Ag4InSr5 (P4/mmm) / DFT (r2SCAN) / V_zz at the In nucleus -11.6 ×10²¹ V/m² / quadrupole asymmetry parameter for indium 0.00 / magnitude of the In quadrupole coupling constant 217 MHz / highest NQR transition frequency for In 36.2 MHz
C12H17NO2S4 (P-1) / r2SCAN+SOC / spin splitting ΔE_VB 0.00 meV / coefficient α of the SOC-induced valence-band spin splitting 0.00 eV Å / magnitude of the conduction-band spin splitting 0.00 meV / spin-splitting strength α in the conduction band 0.00 eV Å
FeSb2Y (P4/nmm) / DFT (r2SCAN) / real dielectric function ε_1(633 nm) 1.7 / ε″(633 nm) 15
AgCl6NaPu (P-31c) / r2SCAN+U / average volume per atom 26.7 Å³/atom
ZrMnSi (Pnma) / DFT (r2SCAN) / Zr 4d orbital occupancy per atom 3.2 / centroid of the occupied Zr 4d PDOS (E_F = 0) -2.19 eV / Mn 3d orbital occupancy per atom 5.7 / centroid of the occupied Mn 3d PDOS (E_F = 0) -2.85 eV / Si 3p orbital occupancy per atom 3.3 / centroid of the occupied Si 3p PDOS (E_F = 0) -3.21 eV
CuPt4Zn3 (I4/mmm) / DFT (r2SCAN) / average volume per atom 14.0 Å³/atom
K2SrZn2H8 (R-3m) / DFT (r2SCAN) / E_above_hull 10 meV atom⁻¹ / cohesive energy E_c 2.29 eV/atom / crystal density 2.79 g cm⁻³
MnFe4Si3 (Amm2) / DFT (r2SCAN) / spontaneous magnetization 1.32 T / degree of spin polarisation at the Fermi energy -54 %; vs experiment: MnFe4Si3 (alloy, P63/mcm): saturation moment per atom 0.9523 μB (20 K, vibrating-sample magnetometry)
As2Ni8Pt (Cm) / DFT (r2SCAN) / average Bader charge of Ni 0.12 e / average Bader charge of Pt -0.67 e / average Bader charge of As -0.13 e
F6IrRu (R-3) / DFT (r2SCAN) / incompressibility 60 GPa
LaN4NiZr2 (Cmcm) / DFT (r2SCAN) / La 5d orbital occupancy per atom 1.5 / centroid of the occupied La 5d PDOS (E_F = 0) -3.43 eV / La 4f orbital occupancy per atom 0.3 / centroid of the occupied La 4f PDOS (E_F = 0) -2.22 eV / Ni 3d orbital occupancy per atom 8.5 / centroid of the occupied Ni 3d PDOS (E_F = 0) -2.36 eV
CrMnVW (F-43m) / DFT (r2SCAN) / net magnetic moment μ 0.07 μB per atom